Calculated properties

CdMg5O12Pb6 (space group No. 107)
functional: rVV10
mean atomic volume: 18.2 Å³ per atom

FeMnNi (space group No. 156)
functional: MEAM (force field)
mean atomic volume: 11.7 Å³ per atom

L12 CuNi3
functional: DFT (PBEsol)
mean atomic volume: 10.6 Å³ per atom

C2HfZr (space group No. 123)
functional: PET-OMAD-S (machine-learned potential)
mean atomic volume: 12.5 Å³ per atom

CaP4SrZn4 (space group No. 12)
functional: r2SCAN meta-GGA
mean atomic volume: 19.8 Å³ per atom

molybdenum phosphide (space group No. 187)
functional: PET-OMAD-S (machine-learned potential)
mean atomic volume: 14.1 Å³ per atom
expt.: volume = 14.35 Å³/atom (diffraction)

zinc aluminate spinel (space group No. 227)
functional: SevenNet-0 (machine-learned potential)
mean atomic volume: 9.8 Å³ per atom
expt.: volume = 9.44 Å³/atom (diffraction)

aluminum chloride (space group No. 12)
functional: PBE+D3(BJ)
mean atomic volume: 22.4 Å³ per atom
expt.: volume = 22.09 Å³/atom (diffraction)

Zr2TiNbN4 (space group C2/m)
functional: PET-MAD-S 1.6 (machine-learned potential)
mean atomic volume: 11.1 Å³ per atom

Cs3LaLu2S6 (space group No. 12)
functional: r2SCAN meta-GGA
mean atomic volume: 29.5 Å³ per atom

layered LiMoO2 (space group No. 166)
functional: DFT (PBEsol)
mean atomic volume: 8.8 Å³ per atom

antiperovskite BiCa3N
functional: DFT (PBE)
mean atomic volume: 23.8 Å³ per atom
expt.: volume = 23.36 Å³/atom (diffraction)

S4SnZr (space group No. 10)
functional: r2SCAN+D3(BJ)
mean atomic volume: 23.0 Å³ per atom

AgAl3Na2O6 (space group No. 12)
functional: DFT (PBE)
mean atomic volume: 10.2 Å³ per atom

selenium (space group No. 221)
functional: r2SCAN meta-GGA
mean atomic volume: 22.2 Å³ per atom
expt.: Se (P21/c): volume = 28.47 Å³/atom (173 K, diffraction)

sodium bismuth sulfide (space group No. 166)
functional: PET-OMat-S (machine-learned potential)
mean atomic volume: 24.4 Å³ per atom